Formula; Space group; System; Theory; Remark; Result; expt.
c-boron monoarsenide(110) slab; -; film thickness 20.4 Å; PBEsol+D3(BJ); -; theoretical smallest direct gap 1.439 eV; bulk BAs (zinc blende, F-43m): smallest direct gap = 4.12 eV (300 K, spectroscopic ellipsometry)
BaPbF2ClI; Pm; -; PBE+D3(BJ); -; mean atomic volume 25.4 Å³ per atom; -
Li3Ga2; R-3m; neutral Li-on-Ga antisite, 35-atom cell, Ga-rich; PET-MAD-S 1.6 (machine-learned potential); -; formation enthalpy 1.47 eV; -
orthorhombic magnesium orthostannate(100) slab; Pbam, no. 55; film thickness 7.8 Å; HSE06 hybrid DFT; -; VBM depth below vacuum 7.66 eV; -
monoclinic ordered Sc₀.₆In₀.₄N(100) slab; C2/m, no. 12; film thickness 9.2 Å; SevenNet-l3i5 (machine-learned potential); -; γ_surf 1.66 J/m^2; -
trigonal Cd₃SSe₂(11-20) slab; P-3m1, no. 164; film thickness 7.9 Å; RPBE; -; theoretical Eg 0.79 eV; -
trigonal InGaNSb(11-20) slab; P3m1, no. 156; film thickness 7.7 Å; PET-OMat-S (machine-learned potential); -; γ_surf 0.13 J/m^2; -
orthorhombic GeS; Pnma; sheet, 4 layers; HSE06 hybrid DFT; -; VBM depth below vacuum 5.40 eV; GeS (orthorhombic (GeS-type, Pnma)): ionisation energy = 5.7 eV (photoemission)
monoclinic In₂Ga₃As₃N₂; C2, no. 5; -; HSE06+D3(BJ); doubtful: the step to a band edge, which was taken from another method's bands, may not hold here; theoretical Eg 0.49 eV; -
trigonal Hf₂ZrS₆; P-3m1, no. 164; substitutional As on the S site (site 1 of 3), substituted fraction x = 1/24; DFT (PBE); doubtful: the moment doesn't fit the electron count, so bands are partly filled on this k-mesh; "total spin magnetic moment of the cell 0.750 Bohr magnetons; largest local magnetic moment (spin contribution) 0.183 Bohr magnetons"; -
tetragonal Cs₂NO₈I; I-4m2, no. 119; -; DFT (PBEsol); doubtful: the average over energy may be far from the value at the Fermi level itself, and can even change the other way; mean density of states in a window of roughly ±0.4 eV centred on EF 0.640 states/eV per atom; -
hexagonal ordered Mg₀.₅Cd₀.₅Se(10-10) slab; P6₃mc, no. 186; film thickness 7.5 Å; DFT (PBE); -; CBM depth below vacuum 4.39 eV; -